DFT results

Bi3As5 in R3m, at 1 GPa; PBE+D3 (remark: doubtful); electronic DOS in a window of about ±0.2 eV centered on the Fermi energy: 0.078 states/eV per atom
trigonal magnesium fluoride in No. 152; GGA-PBEsol (remark: without LO-TO splitting); top zone-centre optical mode: 620 cm^-1; vs experimental value: MgF2 (rutile, P42/mnm): highest zone-centre phonon 511.2 cm⁻¹ (single crystal, 300 K, Raman spectroscopy)
MgHgCl4, two-dimensional (2D) nanosheet; GGA-PBEsol; valence band maximum below the vacuum level: 7.5 eV
rhombohedral Co3Sn2 in No. 166; GGA-PBE; electronic DOS in a window of about ±0.2 eV centered on the Fermi energy: 1.193 states/eV per atom; spin polarization near the Fermi level: -51.99 %; maximum local spin moment: 0.516 Bohr magnetons
monoclinic Mo2CoS4 in No. 12, biaxially strained by +2% in the (010) plane; GGA-PBE; cell length a: 12.63 Å; lattice parameter b: 3.165 Å; lattice constant c: 6.038 Å; mass density: 5.740 g/cm³; nearest-neighbor distance averaged over all atoms: 2.356 Å; shortest Co–X distance (X in the first shell): 2.346 Å; vs experimental value: Mo2CoS4 (C2/m): a = 13.091, b = 3.277, c = 5.897 Å (diffraction, on the paper's own axes)
monoclinic K2TaNbO6 in No. 6, [001] axis strained uniaxially by +3%; PET-OMat-S (machine-learned potential); average volume per atom: 14 Å3/atom
Pt3CoSi4 in P21/m, +3% biaxial strain in the (010) plane; TPSS; electronic DOS in a window of about ±0.4 eV centered on the Fermi energy: 0.281 states/eV per atom; strain energy: 17.54 meV per atom; avg. in-plane stress (+ = tension): 6.051 GPa
CdSn2ZnO4 in Pmm2; r²SCAN; calculated band gap: 1.4 eV
tetragonal Nd2MnO4 in No. 139; r²SCAN; net magnetic moment μ: 1.5 Bohr magnetons per atom
gamma''-iron mononitride, biaxially strained by +1.2% in the (001) plane; GGA-PBEsol (remark: without LO-TO splitting); top zone-centre optical mode: 659 cm^-1
CuNiO4, sheet; GGA-PBEsol; electronic DOS in a window of about ±0.2 eV centered on the Fermi energy: 0.557 states/eV per atom; spin polarization near the Fermi level: 44.30 %; maximum local spin moment: 0.271 Bohr magnetons
Ge2HfSiN4O2 in P1, +2% uniaxial strain along [010]; GGA-PBE; cell length a: 5.202 Å; lattice parameter b: 5.827 Å; lattice constant c: 5.694 Å; mass density: 4.799 g/cm³; nearest-neighbor distance averaged over all atoms: 1.772 Å; shortest Ge–X distance (X in the first shell): 1.793 Å
monoclinic InGa3O6 in No. 8, biaxially strained by +4.5% in the (010) plane; GGA-PBE; hole effective mass (harmonic mean over directions): 4.870 m_0; strain energy: 37.59 meV per atom; avg. in-plane stress (+ = tension): 10.74 GPa
18R-zinc sulphide, +1% [0001] uniaxial strain, lateral dimensions fixed; GGA-PBEsol; hole effective mass (harmonic mean over directions): 0.413 m_0; strain energy: 0.707 meV per atom; tension-positive uniaxial stress: 1.432 GPa; vs experimental value: unstrained ZnS (phase not stated): hole mass 0.59 m_e
rhombohedral Li2TaSbO6 in No. 146; MACE-MPA-0 (machine-learned potential); G_Hill: 92.89 GPa; Young's modulus E in the Hill approximation: 222.7 GPa; stiffness matrix element C11: 227.5 GPa; stiffness matrix element C12: 39.40 GPa; stiffness matrix element C13: 83.06 GPa; stiffness matrix element C33: 253.6 GPa
rhombohedral InGaSe2 in No. 160, [1-100] axis strained uniaxially by +4.5%; r²SCAN+D3(BJ); average volume per atom: 27 Å3/atom
hexagonal SbVC2 in No. 186; DFT-LDA; average volume per atom: 13 Å3/atom
PbSiCTe in R3m; rVV10; heat of formation: 0.6 eV per atom
Ga3AlAs4 in P3m1; GGA-PBE; cell length a: 4.051 Å; lattice constant c: 13.33 Å; mass density: 4.696 g/cm³; nearest-neighbor distance averaged over all atoms: 2.484 Å
tetragonal tungsten triselenide in No. 130; DFT-LDA; electron effective mass: 0.30 m_0
cubic SrF2 in Fm-3m, +0.5% biaxial strain in the (110) plane; GGA-PBEsol; mass density: 4.346 g/cm³; nearest-neighbor distance averaged over all atoms: 2.493 Å; shortest F–X distance (X in the first shell): 2.493 Å; distance from fluorine to the furthest atom in its first coordination sphere: 2.503 Å; strain perpendicular to the (110) plane: -0.425 %; vs experimental value: unstrained SrF2 (Fm-3m): density 4.24 g/cm³ (293 K)
trigonal B2NSb in No. 156; r²SCAN; heat of formation: 0.8 eV per atom
Sc4S3Se3, two-dimensional (2D) nanosheet; WC (remark: doubtful: it includes the strain energy of another functional's geometry); heat of formation: -1.8 eV per atom
3C-silicon carbide, [110] axis strained uniaxially by -3%; HSE06@PBE; calculated minimum vertical band gap: 5.425 eV; vs experimental value: unstrained SiC (3C, F-43m): smallest direct gap 5.8 eV (X5v-X1c critical point transition, assigned with band calculation, reflectivity)